| crystal | space group | system | functional | cell volume per atom [Å³/atom] | experiment |
|---|---|---|---|---|---|
| MgCd2O3 | P-3m1 | +1% biaxial strain in the (0001) plane | PBEsol | 11.9 | - |
| hexagonal InAlN2 | P-6m2 | - | PBE | 13.0 | - |
| zinc-blende CuCl | F-43m | - | r2SCAN+D3(BJ) | 19.0 | volume 19.90 Å³/atom (diffraction) |
| orthorhombic Ba3ZrTi2O9 | Pmm2 | at 2.5 GPa | PBEsol | 13.2 | - |
| FeSO4 | Cmcm | - | PBEsol | 11.1 | FeSO4 (Pnma): volume 11.81 Å³/atom (293 K, diffraction) |
| Cd3HgTe4 | Pm | - | Stillinger-Weber (force field) | 33.9 | - |
| trigonal Ta3Re7 | P3m1 | at 2 GPa | PBEsol | 15.5 | - |
| HfWTi2Si4 | Pm | - | r²SCAN | 15.0 | - |
| hexagonal Cd4Sb2Se | P-6m2 | - | PET-OMAD-S (machine-learned potential) | 33.1 | - |
| beta-quartz germanium oxide | - | at 4 GPa | PBE | 16.1 | GeO2 (P42/mnm) at ambient pressure: volume 9.23 Å³/atom (diffraction) |
| HfN | F-43m | - | PET-MAD-S 1.6 (machine-learned potential) | 14.7 | HfN (Fm-3m): volume 11.53 Å³/atom (diffraction) |
| GdN | Fm-3m | - | SevenNet-0 (machine-learned potential) | 15.6 | volume 15.62 Å³/atom (diffraction) |